We ran r²SCAN-L on CaCuGa2Ge (I4mm) and found that its DOS near E_F (about ±0.2 eV) is 0.210 states/eV per atom. We ran SevenNet-0 (machine-learned potential) on Al1 Pt2 Zn1 (No. 123) and found that its Debye temperature Θ_D from the average sound velocity is 164.4 K. We ran MACE-MPA-0 (machine-learned potential) on As1 Nb1 P2 Ta2 (No. 38) (uniaxially strained by -3% along [001]) and found that its lowest optical phonon frequency at Γ (imaginary shown as negative) is 95.04 cm-1. When cesium hexafluorocobaltate(IV) (No. 225) is calculated with LDA+U, the largest atomic spin magnetic moment is 3.463 Bohr magnetons. When Ca3 S8 Sn1 Sr3 (No. 166) ([112̄0] axis strained by +3%, remaining dimensions unchanged) is calculated with PET-OMAD-S (machine-learned potential), the energy relative to the unstrained structure is 5.738 meV atom⁻¹ and the axial stress under uniaxial loading (tensile positive) is 2.311 GPa. When TaNiGa (F-43m) (+2% biaxial strain in the (001) plane, other dimensions held) is calculated with optB88-vdW, the energy relative to the unstrained structure is 14.32 meV atom⁻¹ and the mean in-plane stress σ_∥ (positive = tensile) is 7.012 GPa. When Al5 As6 Ga1 (No. 25) is calculated with DFT-r2SCAN, the bulk modulus B_0 is 76 GPa. When Al4NPAs2 (P-42m) (-2% biaxial strain in the (001) plane) is calculated with DFT-r2SCAN, the atomic volume is 18.0 Å^3/atom. We ran DFT-PBEsol on Cu1 Ga2 Li1 Se4 (No. 82) (uniaxially strained by +0.75% along [110]) (remark: doubtful) and found that its low-frequency dielectric constant is 10.9. When epsilon-indium monoselenide (biaxial ε_∥ = -1.2%, (0001) plane) is calculated with rev-vdW-DF2, the atomic volume is 29.4 Å^3/atom. When Ag1 Au2 Sr1 Zn2 (No. 164) is calculated with WC, the DOS near E_F (about ±0.2 eV) is 0.326 states/eV per atom. When InFeBr6 (P-1) is calculated with DFT-PBEsol, the magnetic moment is 0.00 Bohr magnetons per atom. We ran SevenNet-l3i5+D3(BJ) (machine-learned potential) on CuAu-ordered copper indium sulfide and found that its atomic volume is 20.9 Å^3/atom. Experiment gives CuInS2 (I-42d) a volume of 21.22 Å³/atom (diffraction). We ran DFT-HSE06 on Cd2 Hg1 Se4 Zn1 (No. 8) (biaxial ε_∥ = -1.6%, (001) plane) (remark: without LO-TO splitting) and found that its highest Γ-point phonon frequency is 209 cm-1. We ran DFT-PBEsol on Co1 La1 O6 Po1 (No. 149) (biaxial ε_∥ = +4.5%, (0001) plane) and found that its lowest optical phonon frequency at Γ (imaginary shown as negative) is 95.92 cm-1. We ran DFT-r2SCAN on Ag1 F3 Li2 (No. 71) and found that its effective mass of electrons is 0.70 m_0. When Co1 Pt3 Si8 (No. 65) is calculated with DFT-HSE06, the enthalpy of formation is -0.48 eV per atom. When Cd2 Co1 Ni1 (No. 123) is calculated with DFT-r2SCAN, the enthalpy of formation is 0.20 eV per atom. We ran PET-OMAD-S (machine-learned potential) on HfZrN (Cmmm) (remark: without LO-TO splitting) and found that its highest Γ-point phonon frequency is 557 cm-1. When Al1 In3 N1 Sb3 (No. 38) is calculated with HISS, the calculated energy band gap is 0.00 eV. We ran DFT-PBEsol on Ga2BAlN3As (Pm) and found that its Voigt–Reuss–Hill shear modulus is 97.46 GPa, its E_Hill is 244.3 GPa, its highest Γ-point phonon frequency of the simulation cell is 876.5 cm-1, its ν_H is 0.254, its longitudinal sound velocity v_l (polycrystalline) is 7.564 km/s and its isotropic aggregate V_S is 4.346 km/s. When Co1 Ga1 Sn1 (No. 216) is calculated with r²SCAN+rVV10, the DOS near E_F (about ±0.2 eV) is 0.631 states/eV per atom, the mean Fermi speed is 6.349 10⁵ m/s, the directionally averaged bare plasma frequency is 6.436 eV and the product of resistivity and electron mean free path, averaged over directions is 7.912 10⁻¹⁶ Ω m². When Tl2PdHgF6 (C2/m) is calculated with PBEsol0, the calculated energy band gap is 3.68 eV. When Ca2GaSbO6 (C2/m) is calculated with DFT-PBEsol, the bulk modulus B_0 is 164 GPa. We ran SevenNet-l3i5 (machine-learned potential) on N3 Nb1 Ti1 Zr1 (No. 164) and found that its lowest optical phonon frequency at Γ (imaginary shown as negative) is 77.22 cm-1. We ran DFT-PBEsol on As5 In8 P1 Sb2 (No. 160) and found that its Voigt–Reuss–Hill shear modulus is 23.85 GPa, its E_Hill is 62.12 GPa, its second-order elastic constant C11 is 87.99 GPa, its second-order elastic constant C12 is 37.48 GPa, its second-order elastic constant C13 is 30.87 GPa and its second-order elastic constant C33 is 97.10 GPa. We ran DFT-r2SCAN on CaCdSn2O6 (Imm2) (on the lattice of CaMgSn2O6) (remark: without LO-TO splitting) and found that its highest Γ-point phonon frequency is 790 cm-1. We ran DFT-HSE06 on Mg3 S5 Se2 Zn4 (No. 160) and found that its calculated direct band gap is 2.993 eV. When Cr1 N1 W1 (No. 129) is calculated with DFT-HSE06, the second-order elastic constant C33 is 608.7 GPa, the second-order elastic constant C44 is 118.3 GPa, the ν_H is 0.290, the longitudinal sound velocity v_l (polycrystalline) is 6.721 km/s, the isotropic aggregate V_S is 3.656 km/s and the Debye temperature Θ_D from the average sound velocity is 555.6 K. When Lu2 Nb2 O5 S3 (No. 1) is calculated with DFT-PBEsol, the one-third of the trace of the high-frequency dielectric tensor is 7.803 and the long-wavelength refractive index n_∞ averaged over polarisation directions is 2.793. When AgInSe2 (P3m1) is calculated with DFT-PBEsol (remark: without LO-TO splitting), the highest Γ-point phonon frequency is 214 cm-1. As measured, AgInSe2 (I-42d) has a highest zone-centre phonon of 219 cm⁻¹ (single crystal, polarised far-infrared reflectivity at room temperature). When Al3 Ba1 Cu6 Sr2 (No. 12) is calculated with r²SCAN+D3(BJ)-ATM (remark: doubtful: the k-mesh, or the interpolation on it, may be too coarse), the DOS near E_F (about ±0.4 eV) is 0.514 states/eV per atom.